Computed values

## Na4PmTb3S8 (R-3m)
r2SCAN shifted to the HSE06 gap results
long-wavelength index of refraction: 2.23
high-frequency dielectric constant: 4.97
index of refraction at 589 nm: 2.34
long-wavelength refractive-index anisotropy: 0.120
Δn(589 nm): 0.149
V-number: 15

## CsLuTe2 (P63/mmc)
r2SCAN+rVV10 shifted to the HSE06 gap results
long-wavelength index of refraction: 2.48
high-frequency dielectric constant: 6.17
index of refraction at 589 nm: 2.73
long-wavelength refractive-index anisotropy: 0.088
Δn(589 nm): 0.155
direct absorption onset at α = 1 μm⁻¹: 2.98 eV

## RbCaH3 (Pm-3m)
r2SCAN shifted to the HSE06 gap results
long-wavelength index of refraction: 1.68
high-frequency dielectric constant: 2.82
index of refraction at 589 nm: 1.72
V-number: 22
direct absorption onset at α = 1 μm⁻¹: 4.46 eV
calculated absorption onset relative to the band gap: 0.00 eV

## RbFeCr2O8 (Pnma)
r2SCAN+U shifted to the HSE06 gap results
long-wavelength index of refraction: 2.13
high-frequency dielectric constant: 4.56
index of refraction at 589 nm: 2.26
long-wavelength refractive-index anisotropy: 0.016
Δn(589 nm): 0.035
V-number: 11

## RbLiAg2Cl4 (I222)
r2SCAN+rVV10 shifted to the HSE06 gap results
long-wavelength index of refraction: 1.81
high-frequency dielectric constant: 3.27
index of refraction at 589 nm: 1.85
long-wavelength refractive-index anisotropy: 0.080
Δn(589 nm): 0.086
V-number: 28

## Ca5Co2N6 (C2/c)
r2SCAN shifted to the HSE06 gap results
long-wavelength index of refraction: 2.79
high-frequency dielectric constant: 7.79
index of refraction at 589 nm: 3.15
long-wavelength refractive-index anisotropy: 0.231
Δn(589 nm): 0.941
direct absorption onset at α = 1 μm⁻¹: 1.78 eV

## NaAg2Bi3S6 (C2/m)
r2SCAN shifted to the HSE06 gap results
long-wavelength index of refraction: 3.40
high-frequency dielectric constant: 11.6
index of refraction at 589 nm: 4.23
long-wavelength refractive-index anisotropy: 0.188
Δn(589 nm): 0.357
direct absorption onset at α = 1 μm⁻¹: 2.05 eV

## Na3Mg2MoO6 (C2/m)
r2SCAN+U shifted to the HSE06 gap results
long-wavelength index of refraction: 1.96
high-frequency dielectric constant: 3.84
index of refraction at 589 nm: 2.09
long-wavelength refractive-index anisotropy: 0.145
Δn(589 nm): 0.294
direct absorption onset at α = 1 μm⁻¹: 2.02 eV

## MnH2Cl2 (C2/m)
r2SCAN+U+rVV10 shifted to the HSE06 gap results
long-wavelength index of refraction: 1.65
high-frequency dielectric constant: 2.74
index of refraction at 589 nm: 1.68
long-wavelength refractive-index anisotropy: 0.062
Δn(589 nm): 0.066
V-number: 43

## Nd7O5(SeO3)4Cl3 (P-1)
r2SCAN shifted to the HSE06 gap results
long-wavelength index of refraction: 1.90
high-frequency dielectric constant: 3.62
index of refraction at 589 nm: 1.94
long-wavelength refractive-index anisotropy: 0.083
Δn(589 nm): 0.089
V-number: 40

## Ti2VO2(PO4)2 (P21/c)
r2SCAN+U shifted to the HSE06 gap results
long-wavelength index of refraction: 2.07
high-frequency dielectric constant: 4.27
index of refraction at 589 nm: 2.46
long-wavelength refractive-index anisotropy: 0.246
Δn(589 nm): 0.199
direct absorption onset at α = 1 μm⁻¹: 1.87 eV

## Ba3PbF8 (I4/mmm)
r2SCAN shifted to the HSE06 gap + SOC results
long-wavelength index of refraction: 1.59
high-frequency dielectric constant: 2.53
index of refraction at 589 nm: 1.61
long-wavelength refractive-index anisotropy: 0.000
Δn(589 nm): 0.000
V-number: 54

## KB3H8 (Cmcm)
r2SCAN shifted to the HSE06 gap results
long-wavelength index of refraction: 1.61
high-frequency dielectric constant: 2.60
index of refraction at 589 nm: 1.63
long-wavelength refractive-index anisotropy: 0.088
Δn(589 nm): 0.095
V-number: 48

## Ba2BiTaO6 (C2/m)
r2SCAN shifted to the HSE06 gap + SOC results
long-wavelength index of refraction: 2.24
high-frequency dielectric constant: 5.02
index of refraction at 589 nm: 2.34
long-wavelength refractive-index anisotropy: 0.019
Δn(589 nm): 0.015
V-number: 14

## IrTeI (P21/m)
r2SCAN+rVV10 shifted to the HSE06 gap results
long-wavelength index of refraction: 3.41
high-frequency dielectric constant: 11.6
index of refraction at 589 nm: 4.15
long-wavelength refractive-index anisotropy: 0.558
Δn(589 nm): 0.878
direct absorption onset at α = 1 μm⁻¹: 1.59 eV

## ZnIn2Se4 (I-4)
r2SCAN+rVV10 shifted to the HSE06 gap results
long-wavelength index of refraction: 2.61
high-frequency dielectric constant: 6.80
index of refraction at 589 nm: 2.95
long-wavelength refractive-index anisotropy: 0.036
Δn(589 nm): 0.047
direct absorption onset at α = 1 μm⁻¹: 1.99 eV
experimental value: ZnIn2Se4 (I-4): electronic permittivity = 6.84 (film, nanostructure, transmittance and reflectance)

## Rb2NaZrOF5 (I4mm)
r2SCAN shifted to the HSE06 gap results
long-wavelength index of refraction: 1.52
high-frequency dielectric constant: 2.31
index of refraction at 589 nm: 1.53
long-wavelength refractive-index anisotropy: 0.088
Δn(589 nm): 0.094
V-number: 70

## Ba2SrCu2HgO6 (P4/mmm)
r2SCAN shifted to the HSE06 gap results
long-wavelength index of refraction: 2.30
high-frequency dielectric constant: 5.28
index of refraction at 589 nm: 2.67
long-wavelength refractive-index anisotropy: 0.252
Δn(589 nm): 0.656
direct absorption onset at α = 1 μm⁻¹: 2.60 eV

## CsNaMoBr6 (P312)
r2SCAN+U+rVV10 shifted to the HSE06 gap results
long-wavelength index of refraction: 1.90
high-frequency dielectric constant: 3.61
index of refraction at 589 nm: 2.04
long-wavelength refractive-index anisotropy: 0.033
Δn(589 nm): 0.194
direct absorption onset at α = 1 μm⁻¹: 1.46 eV

## C20H16Br2CuN8S2 (P-1)
r2SCAN+rVV10 shifted to the HSE06 gap results
long-wavelength index of refraction: 1.87
high-frequency dielectric constant: 3.51
index of refraction at 589 nm: 1.94
long-wavelength refractive-index anisotropy: 0.430
Δn(589 nm): 0.492
V-number: 15

## NaMoSi2O6 (C2/c)
r2SCAN+U shifted to the HSE06 gap results
long-wavelength index of refraction: 1.81
high-frequency dielectric constant: 3.26
index of refraction at 589 nm: 1.83
long-wavelength refractive-index anisotropy: 0.049
Δn(589 nm): 0.053
V-number: 41

## LiBaDyTe3 (Cmcm)
r2SCAN+rVV10 shifted to the HSE06 gap results
long-wavelength index of refraction: 2.64
high-frequency dielectric constant: 6.99
index of refraction at 589 nm: 3.01
long-wavelength refractive-index anisotropy: 0.090
Δn(589 nm): 0.308
direct absorption onset at α = 1 μm⁻¹: 2.16 eV

## Al(NH3)2F3 (C2/m)
r2SCAN+rVV10 shifted to the HSE06 gap results
long-wavelength index of refraction: 1.46
high-frequency dielectric constant: 2.12
index of refraction at 589 nm: 1.46
long-wavelength refractive-index anisotropy: 0.020
Δn(589 nm): 0.020
V-number: 110

## C12H8Cl2N2 (P21/c)
r2SCAN+rVV10 shifted to the HSE06 gap results
long-wavelength index of refraction: 1.92
high-frequency dielectric constant: 3.68
index of refraction at 589 nm: 2.03
long-wavelength refractive-index anisotropy: 0.616
Δn(589 nm): 0.809
direct absorption onset at α = 1 μm⁻¹: 3.13 eV

## MnCr2GeSe6 (R3)
r2SCAN shifted to the HSE06 gap results
long-wavelength index of refraction: 4.17
high-frequency dielectric constant: 17.3
index of refraction at 589 nm: 4.04
long-wavelength refractive-index anisotropy: 0.077
Δn(589 nm): 0.428
direct absorption onset at α = 1 μm⁻¹: 0.93 eV

## RbK3Na2Br6 (C2/m)
r2SCAN+rVV10 shifted to the HSE06 gap results
long-wavelength index of refraction: 1.63
high-frequency dielectric constant: 2.67
index of refraction at 589 nm: 1.66
long-wavelength refractive-index anisotropy: 0.001
Δn(589 nm): 0.002
V-number: 37

## K3BN2 (R-3c)
r2SCAN shifted to the HSE06 gap results
long-wavelength index of refraction: 1.79
high-frequency dielectric constant: 3.19
index of refraction at 589 nm: 1.84
long-wavelength refractive-index anisotropy: 0.168
Δn(589 nm): 0.185
V-number: 21

## TlPbTeI (R3m)
r2SCAN shifted to the HSE06 gap + SOC results
long-wavelength index of refraction: 3.35
high-frequency dielectric constant: 11.2
index of refraction at 589 nm: 4.21
long-wavelength refractive-index anisotropy: 0.035
Δn(589 nm): 0.055
direct absorption onset at α = 1 μm⁻¹: 1.03 eV

## GaTe (C2/m)
r2SCAN+rVV10 shifted to the HSE06 gap results
long-wavelength index of refraction: 2.90
high-frequency dielectric constant: 8.43
index of refraction at 589 nm: 3.30
long-wavelength refractive-index anisotropy: 0.220
Δn(589 nm): 0.228
direct absorption onset at α = 1 μm⁻¹: 1.50 eV
experimental value: GaTe (monoclinic, C2/m): electronic permittivity = 6.97 (in the basal plane)

## RbTlUO4 (I4mm)
r2SCAN shifted to the HSE06 gap results
long-wavelength index of refraction: 1.99
high-frequency dielectric constant: 3.97
index of refraction at 589 nm: 2.04
long-wavelength refractive-index anisotropy: 0.033
Δn(589 nm): 0.020
V-number: 26

## AcNiOsO6 (P312)
r2SCAN+U shifted to the HSE06 gap results
long-wavelength index of refraction: 2.65
high-frequency dielectric constant: 7.02
index of refraction at 589 nm: 2.81
long-wavelength refractive-index anisotropy: 0.237
Δn(589 nm): 0.206
direct absorption onset at α = 1 μm⁻¹: 1.42 eV

## Cs2Mg2InCl7 (I4/mmm)
r2SCAN+rVV10 shifted to the HSE06 gap results
long-wavelength index of refraction: 1.78
high-frequency dielectric constant: 3.17
index of refraction at 589 nm: 1.82
long-wavelength refractive-index anisotropy: 0.000
Δn(589 nm): 0.001
V-number: 32